Within PBEsol, Hg₄SeTe₃ in P3m1, trigonal (in the Hg₄STe₃ lattice) (remark: without LO-TO splitting) is found to have a maximum zone-center phonon frequency (no LO-TO splitting) of 166 1/cm.
TiMo2Si2C5 in P3m1 was studied in MACE-MPA-0 (machine-learned potential) (remark: without LO-TO splitting), where its maximum zone-center phonon frequency (no LO-TO splitting) equals 705 1/cm.
Al₅AsSb₄ in R3m, rhombohedral was studied in r2SCAN (remark: without LO-TO splitting), where its maximum zone-center phonon frequency (no LO-TO splitting) equals 359 1/cm.
NiAgIn₄ in P4/mmm, tetragonal was studied in r2SCAN (remark: without LO-TO splitting), where its maximum zone-center phonon frequency (no LO-TO splitting) equals 185 1/cm.
Within optPBE-vdW, ZnSiS₃ in R3̄, rhombohedral (remark: without LO-TO splitting) is found to have a maximum zone-center phonon frequency (no LO-TO splitting) of 459 1/cm.
Pb₃Si₂ in R3̄m, rhombohedral (in the Sn₃Si₂ lattice) was studied in PET-OMat-S (machine-learned potential) (remark: without LO-TO splitting), where its maximum zone-center phonon frequency (no LO-TO splitting) equals 463 1/cm.
Within r2SCAN, HgSnS2 in R-3m (remark: without LO-TO splitting) is found to have a maximum zone-center phonon frequency (no LO-TO splitting) of 217 1/cm.
LiBeSb in P4/nmm was studied in PBEsol (remark: without LO-TO splitting), where its maximum zone-center phonon frequency (no LO-TO splitting) equals 415 1/cm.
In₂B₂AsSb₃ in P4̄m2, tetragonal was studied in HSE06 (remark: without LO-TO splitting), where its maximum zone-center phonon frequency (no LO-TO splitting) equals 541 1/cm.
Ag₂WS₄ in I4̄2m, tetragonal was studied in LDA (remark: without LO-TO splitting), where its maximum zone-center phonon frequency (no LO-TO splitting) equals 450 1/cm.
Within HSE06, V₄GaGe in P4/mmm, tetragonal (+1% equibiaxial strain in (001)) (remark: without LO-TO splitting) is found to have a maximum zone-center phonon frequency (no LO-TO splitting) of 354 1/cm.
Mg2Zn2STe3 in Pmm2 (+3% uniaxial strain along [100], other dimensions held) was studied in PBEsol (remark: without LO-TO splitting), where its maximum zone-center phonon frequency (no LO-TO splitting) equals 325 1/cm.
TlBiS₂ in R3̄m, rhombohedral (under 1 GPa) was studied in PBEsol (remark: without LO-TO splitting), where its maximum zone-center phonon frequency (no LO-TO splitting) equals 240 1/cm.
Au₂InGaSeTe₃ in P1, triclinic (under 6 GPa) was studied in PBEsol (remark: without LO-TO splitting), where its maximum zone-center phonon frequency (no LO-TO splitting) equals 253 1/cm.
GeSi5 in P3m1 (at 1.5 GPa) was studied in r2SCAN (remark: without LO-TO splitting), where its maximum zone-center phonon frequency (no LO-TO splitting) equals 516 1/cm.
SrCuO₆I in P312, trigonal (+1.5% [11̄00] uniaxial strain, lateral dimensions fixed) was studied in SevenNet-0+D3(BJ) (machine-learned potential) (remark: without LO-TO splitting), where its maximum zone-center phonon frequency (no LO-TO splitting) equals 634 1/cm.
CaSc₂ZrO₆ in R3̄, rhombohedral was studied in SevenNet-0 (machine-learned potential) (remark: without LO-TO splitting), where its maximum zone-center phonon frequency (no LO-TO splitting) equals 592 1/cm.
Within HSE06, Ni₇Ag in Fm3̄m, cubic (in the Pd₇Ag lattice) (remark: without LO-TO splitting) is found to have a maximum zone-center phonon frequency (no LO-TO splitting) of 169 1/cm.
Within r2SCAN, Zn₃S₂Se in R3m, rhombohedral (remark: without LO-TO splitting) is found to have a maximum zone-center phonon frequency (no LO-TO splitting) of 336 1/cm.
CdGaAsSe in R3m, rhombohedral (in the CdGaAsS lattice) was studied in PBEsol (remark: without LO-TO splitting), where its maximum zone-center phonon frequency (no LO-TO splitting) equals 269 1/cm.
Cu₂InGaTe₄ in I4̄2m, tetragonal was studied in PET-MAD-S 1.6 (machine-learned potential) (remark: without LO-TO splitting), where its maximum zone-center phonon frequency (no LO-TO splitting) equals 211 1/cm.
Within EAM (force field), Mo₃Ni₂ in C2/m, monoclinic (remark: without LO-TO splitting) is found to have a maximum zone-center phonon frequency (no LO-TO splitting) of 268 1/cm.
Within r2SCAN, RbMgSbCl₆ in P312, trigonal (in the RbMgSbBr₆ lattice) (remark: without LO-TO splitting) is found to have a maximum zone-center phonon frequency (no LO-TO splitting) of 259 1/cm.
Hg₂MgZn₃S₆ in Cm, monoclinic (+4.5% shear, axes [001] and [010]) was studied in r2SCAN (remark: without LO-TO splitting), where its maximum zone-center phonon frequency (no LO-TO splitting) equals 361 1/cm.
Within PET-OMat-S (machine-learned potential), Cd₅ZnSTe₅ in P3m1, trigonal (remark: without LO-TO splitting) is found to have a maximum zone-center phonon frequency (no LO-TO splitting) of 256 1/cm.
Within PET-OMat-S (machine-learned potential), tetragonal perovskite SrRuO₃ in I4/mcm, tetragonal (-0.5% equibiaxial strain in (110)) (remark: without LO-TO splitting) is found to have a maximum zone-center phonon frequency (no LO-TO splitting) of 641 1/cm.
In the lab, unstrained SrCuO2 (Cmcm) shows a highest zone-centre phonon of 580 cm⁻¹ (single crystal, polarized far-infrared reflectivity fit). infinite-layer SrCuO2 in P4/mmm (+2.25% uniaxial strain along [100]) was studied in HSEsol (remark: without LO-TO splitting), where its maximum zone-center phonon frequency (no LO-TO splitting) equals 567 1/cm.
Within PBEsol, FeCoNi₂ in P4/mmm, tetragonal (-1% equibiaxial strain in (001)) (remark: without LO-TO splitting) is found to have a maximum zone-center phonon frequency (no LO-TO splitting) of 297 1/cm.
Within MEAM (force field), L11 PtCu (under 9 GPa) (remark: without LO-TO splitting) is found to have a maximum zone-center phonon frequency (no LO-TO splitting) of 199 1/cm.
Within PBEsol+D3, IBr in P2₁/c, monoclinic (remark: without LO-TO splitting) is found to have a maximum zone-center phonon frequency (no LO-TO splitting) of 208 1/cm.
Within PET-OMAD-S (machine-learned potential), Ga₄BP₅ in R3m, rhombohedral (remark: without LO-TO splitting) is found to have a maximum zone-center phonon frequency (no LO-TO splitting) of 711 1/cm.
Within HISS+SOC, CsZn₄BiAs₂ in P4/mmm, tetragonal (remark: without LO-TO splitting) is found to have a maximum zone-center phonon frequency (no LO-TO splitting) of 220 1/cm.